Benchmark for Dy2O2S (P-3m1)

Density. Calculations give 7.94 g/cm³ with r2SCANh, 7.96 g/cm³ with r2SCAN+rVV10, 7.91 g/cm³ with DFT-r2SCAN and 8.133 g/cm³ with DFT-PBEsol. Measurements give 7.88 g/cm³ (X-ray).

Formation energy. Calculations give -3.615 eV/atom with r2SCAN+rVV10, -3.559 eV/atom with DFT-r2SCAN and -3.58 eV/atom with r2SCANh. Experiment gives -1762 kJ/mol, or -3.653 eV/atom (formation enthalpy, powder, average of compiled experimental values).

Lattice constant a. Calculations give 3.755 Å with DFT-PBEsol. In the lab it is 3.801 Å (powder XRD) and 3.803 Å (La2O3 type).

Lattice constant c. Calculations give 6.506 Å with DFT-PBEsol. In the lab it is 6.597 Å (powder XRD), 6.603 Å (La2O3 type) and 6.556 Å (powder, XRD pattern fitting).